Computed values

* SrAl4 in #139: DFT (PBEsol) lowest optical phonon at the zone centre (negative if imaginary) 65.19 cm⁻¹
* NiCuAl2 in P2/m: r2SCAN meta-GGA (remark: doubtful: it includes the strain energy of another functional's geometry) energy of formation -0.27 eV/atom
* Ca2AuGe in #38: LAK (remark: doubtful: it includes the strain energy of another functional's geometry) energy of formation -0.63 eV/atom
* K3Cl2I in #187, with the lattice vectors of Tl3Cl2I: DFT (PBE) mean distance to the nearest neighbour 3.319 Å, mean distance from the K site to its first shell of neighbours 3.419 Å
* ReO3-type MoO3 in #221, with the lattice vectors of ReO3: r2SCAN meta-GGA shear modulus (Hill average) 126.2 GPa, Young's modulus (Hill average) 324.8 GPa, elastic constant C12 60.24 GPa, elastic constant C44 66.52 GPa, transverse speed of sound in a polycrystal 5.309 km/s
* NbPt3S4Se4 in #10: rev-vdW-DF2 density of states within about 0.4 eV of the Fermi level 0.340 states/eV per atom
* Ti3NbN4 in #123, uniaxially strained by +2.4% along [110]: r2SCAN meta-GGA (remark: doubtful) energy relative to the unstrained cell 9.336 meV/atom
* Co in #229: DFT (PBE) (remark: doubtful: the cell is unstable against strain in DFT) elastic constant C11 183.9 GPa, elastic constant C12 214.9 GPa, elastic constant C44 133.4 GPa
* VS2 in #164, biaxially strained by +1.2% in the (0001) plane: PBE+D3(BJ) lowest optical phonon at the zone centre (negative if imaginary) 248.7 cm⁻¹
* Fe3RhN in #221: r2SCAN meta-GGA density of states within about 0.2 eV of the Fermi level 0.654 states/eV per atom, spin polarisation near the Fermi level -77.99 %, largest spin moment on one atom 2.916 μB
* Lu2GaAlO6 in #146: HSE06@PBE calculated band gap 6.41 eV
* PbCdSeTe in #160, uniaxially strained by -0.8% along [0001]: PET-OMat-S (machine-learned potential) volume 29.2 Å³/atom
* GaTe in #160, with the lattice vectors of GaSe: PET-MAD-S 1.6+D3(BJ) (machine-learned potential) (remark: without LO-TO splitting) top optical phonon 340 cm-1; vs measured: unstrained GaTe (monoclinic, C2/m): highest zone-centre phonon 283.8 cm⁻¹ (angle-resolved polarized Raman)
* HfSnS4 in Pc: AM05+U hole mass (harmonic mean over directions) 0.520 m_e
* CaY2CrO6 in #148, at 4 GPa: LAK density of states within about 0.2 eV of the Fermi level 0.510 states/eV per atom, spin polarisation near the Fermi level 100 %, largest spin moment on one atom 2.132 μB
* InGaN2 in P-4m2, +2% uniaxial strain along [100]: HSE06@PBE calculated band gap 1.07 eV; vs measured: In0.5Ga0.5N (alloy, wurtzite, P63mc): band gap 1.75 eV (film, 295 K, optical absorption)